formula & space group & case & theory & remark & result & measured \\
\hline
trigonal ordered PtS$_{0.4}$Se$_{0.6}$Te & P3m1 & phosphorus-on-tellurium substitution (P$_{\mathrm{Te}}$) (site 4 of 5), 1 of 15 replaced & rVV10 & - & substitution energy 0.30 eV & - \\
orthorhombic PbGeSn$_2$Se$_3$Te & Amm2 & - & HSE06 hybrid DFT & doubtful: it includes the strain energy of another functional's geometry & ΔE$_f$ -0.33 eV atom⁻¹ & - \\
(010) orthorhombic Pt$_2$Y$_7$Se$_2$ surface & Imm2 & 7.5 Å thick film & DFT (PBEsol) & - & surface energy per unit area 1.54 J m-2 & - \\
Sr2MnS2F2 & P-4m2 & Fe substituting for Mn, 1 in 4 & DFT (PBEsol) & - & substitution energy 0.78 eV & - \\
(110) tetragonal InZnAgTi surface & P4mm & 8.4 Å thick film & r2SCAN meta-GGA & - & DOS within ~0.2 eV of E$_F$ 0.659 states/eV per atom & - \\
cubic Co$_7$Mn & Fm$\bar{3}$m & neutral cobalt-on-manganese antisite (Co$_{\mathrm{Mn}}$), 32-atom supercell & r2SCAN meta-GGA & - & DOS within ~0.4 eV of E$_F$ 0.664 states/eV per atom; spin polarisation of the electronic states near the Fermi level -57.81 %; net spin magnetic moment per cell 62.93 Bohr magnetons; highest spin magnetic moment among all atomic sites 3.437 Bohr magnetons & - \\
(110) orthorhombic InLiK$_2$As$_2$ surface & Cmce & 9.9 Å thick film & TM & doubtful: it includes the strain energy of another functional's geometry & surface energy per unit area 0.55 J m-2 & - \\
trigonal Al$_3$CuY$_2$ & P3m1 & zinc-on-copper substitution (Zn$_{\mathrm{Cu}}$), 1 of 4 replaced & r2SCAN+rVV10 & - & DOS within ~0.4 eV of E$_F$ 0.388 states/eV per atom & - \\
(100) tetragonal MoGeSi surface & P4/nmm & 3.4 Å thick film & DFT-LDA & doubtful & electron work function 4.56 eV & - \\
(010) orthorhombic Al$_2$IrHf surface & Cmcm & 4.8 Å thick film & rev-vdW-DF2 & - & DOS within ~0.2 eV of E$_F$ 0.968 states/eV per atom & - \\
monoclinic ordered Mg$_{0.5}$Cd$_{0.5}$S$_{0.25}$Te$_{0.75}$ & C2 & arsenic-on-tellurium substitution (As$_{\mathrm{Te}}$) (site 2 of 2), 1 of 12 replaced & DFT (PBEsol) & doubtful: the moment doesn't fit the electron count, so bands are partly filled on this k-mesh & net spin magnetic moment per cell 0.889 Bohr magnetons; highest spin magnetic moment among all atomic sites 0.310 Bohr magnetons & - \\
cubic Cu$_3$N & - & iridium-on-copper substitution (Ir$_{\mathrm{Cu}}$), 1 of 24 replaced & r2SCAN+rVV10 & doubtful: the moment doesn't fit the electron count, so bands are partly filled on this k-mesh & net spin magnetic moment per cell 1.111 Bohr magnetons; highest spin magnetic moment among all atomic sites 0.491 Bohr magnetons & - \\
Ni2AuCu & P4mm & (110) surface, 5.7 Å film & HSEsol & - & theoretical band gap 0.00 eV & - \\
(110) monoclinic WVGe$_4$ surface & C2/m & 9.1 Å thick film & r2SCAN meta-GGA & - & DOS within ~0.2 eV of E$_F$ 0.550 states/eV per atom & - \\
trigonal IrTiP & P31m & sulfur-on-phosphorus substitution (S$_{\mathrm{P}}$) (9-fold site), 1 of 9 replaced & r2SCAN meta-GGA & - & theoretical energy gap between occupied and unoccupied states 0.000 eV & - \\
Ag7In3 & C2/m & - & r2SCAN meta-GGA & - & ΔE$_f$ -0.04 eV atom⁻¹ & - \\
scheelite WCaO$_4$ & - & - & r2SCAN meta-GGA & - & mean atomic volume 13.1 Å^3/atom & volume 13.04 Å³/atom (298 K, diffraction) \\
orthorhombic Al$_5$Zn$_2$Ba & Immm & - & r2SCAN+D3(BJ)+SOC & doubtful: it includes the strain energy of another functional's geometry & ΔE$_f$ -0.16 eV atom⁻¹ & - \\
TiZrTaSe6 & R3 & sheet, 1 layer & vdW-DF-cx & doubtful & DOS within ~0.2 eV of E$_F$ 0.474 states/eV per atom & - \\
(001) monoclinic MnMgF$_4$ surface & C2/c & 7.3 Å thick film & DFT (PBEsol) & - & highest spin magnetic moment among all atomic sites 4.223 Bohr magnetons & - \\
cubic Cu$_4$PtLa & F$\bar{4}$3m & zinc-on-platinum substitution (Zn$_{\mathrm{Pt}}$), 1 of 4 replaced & DFT-LDA & - & DOS within ~0.4 eV of E$_F$ 0.460 states/eV per atom & - \\
monoclinic Mn$_6$W$_2$MoSi$_3$ & C2/m & - & PET-OMat-S (machine-learned potential) & - & shear sound speed (polycrystalline) 3.516 km s⁻¹; Debye temperature derived from elastic moduli 508.1 K & - \\
tetragonal AgCo$_2$S$_4$ & I4$_1$/amd & phosphorus-on-sulfur substitution (P$_{\mathrm{S}}$), 1 of 16 replaced & HSE06 hybrid DFT & - & DOS within ~0.4 eV of E$_F$ 0.279 states/eV per atom & - \\
monoclinic ordered Hf$_{0.5}$Ti$_{0.5}$SSe & Pm & - & rVV10 & - & mean atomic volume 22.7 Å^3/atom & - \\
(100) orthorhombic ordered Sc$_{0.2}$In$_{0.6}$Al$_{0.2}$N surface & Imm2 & 3.4 Å thick film & r2SCAN meta-GGA & - & IP 4.69 eV & - \\
H2P2ZrO6 & P-3 & - & HSE06+D3 & - & theoretical smallest valence-to-conduction band gap at the same k-point 6.178 eV & - \\
(100) orthorhombic AuPt$_2$Ca$_3$ surface & Cmmm & 4.9 Å thick film & DFT (PBEsol) & - & surface energy per unit area 0.70 J m-2 & - \\
triclinic ordered Ta$_{0.5}$Nb$_{0.5}$As$_{1.75}$P$_{0.25}$ & P1 & - & HSE06 hybrid DFT & - & theoretical band gap 0.00 eV & - \\
Zr3TaSe8 & R-3m & - & HISS & - & theoretical band gap 0.00 eV & - \\
MnAl & P4/mmm & Ga substituting for Al, 5% Ga & DFT (PBEsol) & - & DOS within ~0.4 eV of E$_F$ 0.592 states/eV per atom; spin polarisation of the electronic states near the Fermi level -38.63 %; net spin magnetic moment per cell 44.99 Bohr magnetons; highest spin magnetic moment among all atomic sites 2.310 Bohr magnetons & - \\
PtN2 & Pa-3 & Mn substituting for Pt, 25% Mn & DFT (PBEsol) & - & net spin magnetic moment per cell 3 Bohr magnetons; highest spin magnetic moment among all atomic sites 2.805 Bohr magnetons & - \\
rhombohedral MnTiZr$_2$S$_6$ & R3 & neutral vacant zirconium site (Va$_{\mathrm{Zr}}$) (site 1 of 2), pure-element reservoirs, 30-atom supercell & r2SCAN meta-GGA & doubtful: it includes the strain energy of another functional's geometry & energy of formation 3.91 eV & - \\